DFT results

With HSE06@PBE, we obtain for the (100) surface of BaH2 (Pnma) (6.6 Å film) a calculated smallest direct gap of 3.802 eV.
Experimentally, bulk InSe (P63/mmc) has a band gap of 1.27 eV (300 K, optical absorption). With r²SCANh+D4, we obtain for a sheet of beta-InSe (P63/mmc) (2 layers) a calculated smallest direct gap of 2.043 eV.
Calculations on Pb<sub>3</sub>S<sub>2</sub>Se(110) (I4/mmm) (6.0 Å film) with PBE0@PBE yield a calculated smallest direct gap of 2.627 eV.
With HSE06@PBE, we obtain for KCaCO<sub>3</sub>F(11-20) (P-6m2) (7.7 Å film) a calculated smallest direct gap of 5.492 eV.
Calculations on the (110) surface of Ga3AsSb2 (Cmc21) (8.3 Å film) with PBEsol yield a calculated smallest direct gap of 1.319 eV.
Calculations on GeSi<sub>2</sub>(11-20) (P3m1) (3.9 Å film, hydrogen-capped) with PBE yield a calculated smallest direct gap of 2.196 eV.
Calculations on a free-standing 2D crystal of platinum disulfide (P-3m1) (3 layers) with HSEsol yield a calculated smallest direct gap of 1.691 eV.
Calculations on HfTiS<sub>2</sub>Se<sub>2</sub> (Cm) with r²SCAN+rVV10 yield a calculated smallest direct gap of 0.370 eV.
In the lab, bulk AlN (wurtzite, P63mc) shows a band gap of 6.23 eV (direct). With PBEsol, we obtain for aluminum nitride(10-10) (13.5 Å film) a calculated smallest direct gap of 2.852 eV.
With PBEsol, we obtain for ZrSiC<sub>2</sub> (P6<sub>3</sub>mc) a calculated smallest direct gap of 0.841 eV.
With PBE+D3, we obtain for a (001) film of KI (about 10 Å thick, with Cs for the outermost K) a calculated smallest direct gap of 3.455 eV.
When bulk PbI2 (P-3m1) is measured, the band gap is 2.55 eV. With HSE06@PBE, we obtain for a sheet of 2H-PbI2 (P-3m1) (3 layers) a calculated smallest direct gap of 2.958 eV.
With r²SCAN+D3(BJ), we obtain for Hg<sub>4</sub>ZnSe<sub>5</sub>(11-20) (R3m) (8.5 Å film) a calculated smallest direct gap of 1.013 eV.
Calculations on the (010) surface of GaAl4As5 (Cm) (4.0 Å film) with HSE06@PBE yield a calculated smallest direct gap of 2.760 eV.
In the lab, bulk Si (Fd-3m) shows a smallest direct gap of 3.4 eV (300 K). With PBE, we obtain for silicon(110) (11.6 Å film, hydrogen-capped) a calculated smallest direct gap of 0.995 eV.
Calculations on barium disulfide(100) (Cmmm) (8.6 Å film) with LAK yield a calculated smallest direct gap of 1.404 eV.